Simulation summary

## CuGa2AsTe2 (space group I-4m2)
PBEsol results
remark: doubtful
lattice thermal conductivity κL along c at 300 K: 10.55 W/(m K)

## cadmium silicon diphosphide (CdSiP2) (space group I-42d)
PBEsol results
remark: doubtful: two programs disagree under PBEsol
lattice thermal conductivity κL along c at 300 K: 12.20 W/(m K)
experiment: thermal conductivity = 13.6 W/(m K) (295 K)

## NaRbTa2S4 (space group P-3m1)
PBEsol results
remark: doubtful: two programs disagree under PBEsol
lattice thermal conductivity κL along c at 300 K: 3.238 W/(m K)

## PbGe5 (space group P6_3mc)
r2SCAN results
remark: doubtful; metallic, and in good metals electrons carry most of the heat; the lattice part leaves out scattering by electrons, so may be too high
lattice thermal conductivity κL along c at 300 K: 5.087 W/(m K)

## PbGe (space group P6_3mc)
r2SCAN results
remark: doubtful; metallic, and in good metals electrons carry most of the heat; the lattice part leaves out scattering by electrons, so may be too high
lattice thermal conductivity κL along c at 300 K: 15.42 W/(m K)

## zinc metasilicate (ZnSiO3) (space group R32)
r2SCAN results
remark: doubtful
lattice thermal conductivity κL along c at 300 K: 8.612 W/(m K)

## PbSi3 (space group P-4m2)
r2SCAN results
remark: doubtful; metallic, and in good metals electrons carry most of the heat; the lattice part leaves out scattering by electrons, so may be too high
lattice thermal conductivity κL along c at 300 K: 30.29 W/(m K)

## ordered In0.5Al0.5N (space group P3m1)
PBEsol results
remark: doubtful: two programs disagree under PBEsol
lattice thermal conductivity κL along c at 300 K: 74.50 W/(m K)